First-principles data

* Zr$_6$RuSb$_2$ [P$\bar{6}$2m]: r2SCAN average volume per atom 21.8 Å³ per atom
* LaCuAgSn$_2$ [I$\bar{4}$m2]: r2SCAN average volume per atom 23.3 Å³ per atom
* K2PbMnBr6 [R-3]: r²SCAN+U+rVV10 average volume per atom 33.0 Å³ per atom
* Ag$_2$FeSn$_3$Se$_8$ [R$\bar{3}$m]: r2SCAN average volume per atom 25.2 Å³ per atom
* Ni$_7$GaAs$_2$Te$_2$ [I4/mmm]: r2SCAN average volume per atom 15.3 Å³ per atom
* Gd$_2$Te$_4$O$_{11}$ [C2/c]: r2SCAN average volume per atom 14.9 Å³ per atom; vs expt.: volume 14.67 Å³/atom (diffraction)
* Li$_2$Ba$_2$UO$_6$ [R$\bar{3}$m]: r2SCAN average volume per atom 14.9 Å³ per atom
* Sr$_2$LaNpO$_6$ [P2$_1$/c]: r2SCAN average volume per atom 16.2 Å³ per atom
* C$_{11}$H$_9$Cl$_2$N$_3$O [P$\bar{1}$]: r²SCAN+rVV10 average volume per atom 10.1 Å³ per atom
* NaAgPdCl$_6$ [P4$_2$nm]: r2SCAN average volume per atom 23.8 Å³ per atom
* Ba$_2$SrZn [P4mm]: r2SCAN average volume per atom 46.8 Å³ per atom
* Ti$_3$Fe$_8$Ge [R3m]: r2SCAN average volume per atom 13.2 Å³ per atom
* IrPt$_2$Ag [R$\bar{3}$m]: r2SCAN average volume per atom 15.4 Å³ per atom
* C$_5$H$_9$N$_2$O$_8$Y [C222$_1$]: r²SCAN+rVV10 average volume per atom 10.2 Å³ per atom; vs expt.: volume 10.38 Å³/atom (296 K, diffraction)
* Mg$_3$Rh$_2$Au [Cmmm]: r2SCAN average volume per atom 15.4 Å³ per atom
* Y$_6$ReO$_{12}$ [R$\bar{3}$]: r2SCAN average volume per atom 13.5 Å³ per atom
* Hf$_4$IrPt$_3$ [Pmm2]: r2SCAN average volume per atom 18.5 Å³ per atom
* Ca$_2$Ag$_2$Ga$_3$ [C2/m]: r2SCAN average volume per atom 21.0 Å³ per atom
* BaDy$_2$Se$_4$ [Pnma]: r²SCAN+rVV10 average volume per atom 28.5 Å³ per atom
* alpha-Li$_5$GaO$_4$: r2SCAN average volume per atom 9.4 Å³ per atom; vs expt.: volume 9.60 Å³/atom (diffraction)
* Mn$_3$SnCl$_8$ [R$\bar{3}$m]: r²SCAN+U+rVV10 average volume per atom 24.6 Å³ per atom
* K5PuO6 [C2/m]: r2SCAN average volume per atom 17.8 Å³ per atom
* K$_2$InUBr$_6$ [C2/m]: r²SCAN+U average volume per atom 39.8 Å³ per atom
* Li3In2(PO4)3 [P21/c]: r2SCAN average volume per atom 11.7 Å³ per atom
* Ti$_5$Fe$_4$Ag [P4/mmm]: r2SCAN average volume per atom 14.0 Å³ per atom
* Sc4MgRh [F-43m]: r2SCAN average volume per atom 22.2 Å³ per atom
* BaSn2O3 [C2/m]: r²SCAN+rVV10 average volume per atom 19.6 Å³ per atom
* SrAg4Ga [Cmmm]: r2SCAN average volume per atom 21.0 Å³ per atom
* CsNaSb2 [Pnma]: r²SCAN+rVV10 average volume per atom 37.7 Å³ per atom
* MgHf$_2$Al$_3$ [P6$_3$/mmc]: r2SCAN average volume per atom 18.0 Å³ per atom
* Cr$_2$O(PO$_4$)$_2$ [Pnma]: r²SCAN+U average volume per atom 12.4 Å³ per atom
* Cs$_5$SrBr$_6$ [C2/m]: r²SCAN+rVV10 average volume per atom 45.0 Å³ per atom